In the lab, SmTe (Fm-3m) shows a bulk modulus of 40 GPa. According to PBE+U, B1 samarium(II) telluride (valence configuration includes 4f) has a bulk modulus of 33 GPa. According to HSEsol, orthorhombic beryllium silicon nitride in Pna2_1 has an elastic constant C33 of 553 GPa, an elastic constant C44 of 168 GPa and an elastic constant C66 of 195 GPa. When NbN (Fm-3m) is measured, a = 4.388 Å (δ, NaCl type, N-deficient, NbN0.88-NbN0.98). At the rev-vdW-DF2 level, δ-niobium(III) nitride shows a cell length a of 4.406 Å. Experiment gives CuAlSe2 (I-42d) a = 5.61 Å (298 K). According to PBE0, chalcopyrite copper aluminum selenide has a cell length a of 5.634 Å and a unit-cell parameter c of 11.039 Å. In the lab, CoNb2O6 (Pbcn) shows a volume of 11.32 Å³/atom (diffraction). According to r²SCAN+rVV10, orthorhombic cobalt(II) niobate (CoNb2O6) in Pbcn has an atomic volume of 11 Å3/atom. Experiment gives HgTe (F-43m) a bulk modulus of 42.3 GPa (zincblende). At the PBE level, HgTe in F-43m shows a bulk modulus of 34 GPa. Experiment gives SrH2 (Pnma) a volume of 14.93 Å³/atom (293 K, diffraction). According to PBE+D3, cotunnite-type SrH2 in Pnma has an atomic volume of 14 Å3/atom. Measurements on CuBr (F-43m) find a band gap of 3.08 eV (direct). According to r²SCAN+D3, γ-copper monobromide has a calculated energy band gap of 0.9 eV. At the optB88-vdW level, monoclinic InKSe2 in C2/c shows a formation energy per atom of -0.9 eV atom⁻¹. When K2WO4 (C2/m) is measured, the volume is 18.36 Å³/atom (diffraction). According to r²SCAN+rVV10, monoclinic potassium orthotungstate (K2WO4) in C2/m has an atomic volume of 18 Å3/atom. At the PBEsol level, antifluorite K2O in Fm-3m shows a calculated energy band gap of 1.9 eV. In experiments on CaCO3 (R-3c), the formation enthalpy is -1208 kJ/mol (298.15 K, Holland-Powell assessment of calorimetry and phase equilibria). At the r²SCAN+D4 level, calcite CaCO3 in R-3c shows a formation energy per atom of -2.5 eV atom⁻¹. As measured, MgY (Pm-3m) has a formation enthalpy of -0.1306 eV/atom (powder). According to revPBE+D3, B2 MgY has a formation energy per atom of -0.1 eV atom⁻¹. According to PBE, monoclinic Al4BaSe7 in Pc has a formation energy per atom of -1.1 eV atom⁻¹. At the r²SCANh level, andradite (Fe2Ca3Si3O12) shows a calculated minimum direct band gap of 3.42 eV. In the lab, HfCo2 (Fd-3m) shows a volume of 13.68 Å³/atom (diffraction). At the MACE-MPA-0 (a learned potential that was trained on PBE), at its own relaxed structure and not DFT's level, C15 HfCo2 in Fd-3m shows an atomic volume of 14 Å3/atom.